{"formula": "Mo2Nb2Se3Te5", "sg": "P3m1, no. 156", "xc": "DFT (PBE)", "remark": "doubtful: it includes the strain energy of another functional's geometry", "energy of formation [eV/atom]": -0.5}
{"formula": "GaS", "sg": "P-6m2", "case": "+1.5% biaxial strain in the (0001) plane", "experiment": "unstrained GaS (phase not stated): band gap 2.5 eV (indirect, bulk)", "xc": "PBE0", "computed band gap [eV]": 2.8}
{"formula": "cubic BaZrO3", "sg": "Pm-3m", "case": "+2.25% shear strain between [001] and [110]", "xc": "DFT (PBEsol)", "energy relative to the unstrained cell [meV/atom]": 2.000, "shear stress [GPa]": 1.946}
{"formula": "BaMn2P2", "sg": "I4/mmm, no. 139", "xc": "MACE-MPA-0 (machine-learned potential)", "volume [Å³/atom]": 19}
{"formula": "GeSi3", "sg": "Pmm2", "case": "at 3 GPa", "xc": "DFT (PBEsol)", "longest distance from Si to its first shell of neighbours [Å]": 2.374, "change in volume [%]": -3.132}
{"formula": "MoSi", "sg": "Pm-3m, no. 221", "xc": "DFT (PBE)", "density of states within about 0.2 eV of the Fermi level [states/eV per atom]": 1.152, "mean Fermi velocity [10⁵ m/s]": 4.421}
{"formula": "MgO4Zn3", "sg": "P3m1, no. 156", "case": "+1.6% (0001) biaxial strain", "xc": "DFT (PBEsol)", "mean electron mass [m_e]": 0.19}
{"formula": "Al3As2GaP2", "sg": "Pm, no. 6", "case": "-1% (001) biaxial strain", "xc": "GFN1-xTB (tight binding)", "volume [Å³/atom]": 22}
{"formula": "CrN3Nb2", "sg": "Immm, no. 71", "xc": "SevenNet-l3i5 (machine-learned potential)", "energy of formation [eV/atom]": -0.7}
{"formula": "Al2As3Ga2P", "sg": "Pm, no. 6", "xc": "DFT (PBEsol)", "computed band gap [eV]": 1.2}
{"formula": "Br3Sb", "sg": "C2/m, no. 12", "case": "-0.8% strain applied along the [100] axis", "experiment": "unstrained Br3Sb (P212121): volume 34.39 Å³/atom (diffraction)", "xc": "PBE+D3(BJ)", "volume [Å³/atom]": 34}
{"formula": "F3Li2Na", "sg": "I4/mmm, no. 139", "xc": "PET-MAD-S 1.6 (machine-learned potential)", "energy of formation [eV/atom]": -3.1}